rutile MnF2 (space group P42/mnm) by r2SCAN (remark: in its own antiferromagnetic order) → magnetic moment 0.0 μB per atom
rock-salt RbCl (space group Fm-3m) by revPBE+D3 → formation energy -2.1 eV per atom; vs measured: formation enthalpy = -430.4 kJ/mol (rock-salt, 298 K)
schafarzikite (FeSb2O4) by vdW-DF3-opt2 (remark: in its own antiferromagnetic order) → magnetic moment 0.0 μB per atom
calcite-type vanadium(III) borate by PBE+U → magnetic moment 0.4 μB per atom; vs measured: net moment = 0.362 μB/atom (from static magnetisation)
monoclinic tungsten(IV) oxide by r2SCAN0 → spin moment of W 0.29 μB
tremolite Ca2Mg5Si8O22(OH)2 by B3LYP (remark: of the electrons alone, at long wavelengths) → refractive index 1.59, birefringence 0.0294; vs measured: refractive index = 1.61 (tremolite, at 589 nm, mean index), size of the birefringence = 0.027 (tremolite, at 589 nm, mean birefringence)
CsErZnTe3 (space group Cmcm, No. 63) by revPBE+D3 → volume 34 Å³ per atom; vs measured: volume = 35.01 Å³/atom (153 K, diffraction)
Na2Te (space group Fm-3m) by HSE06 → computed band gap 2.8 eV
platinum manganese (space group P4/mmm, No. 123) by HSE06+D3 → volume 14 Å³ per atom; vs measured: volume = 14.66 Å³/atom (diffraction)
B2 ScPt (space group Pm-3m, No. 221) by revPBE+D3 → volume 17 Å³ per atom; vs measured: volume = 17.45 Å³/atom (diffraction)
Li2SO4·H2O (space group P21) by r2SCAN → lattice constant a 5.460 Å, lattice constant b 4.826 Å, lattice constant c 8.144 Å; vs measured: a = 5.448, b = 4.834, c = 8.141 Å (single crystal, 90 K, single-crystal X-ray diffraction, on the paper's own axes)
Hg3AsS4Br (space group P63mc, No. 186), on the r2SCAN structure by G0W0 from r2SCAN, plus r2SCAN's shift by spin-orbit coupling → computed band gap 2.7 eV; vs measured: band gap = 2.43 eV (optical absorption)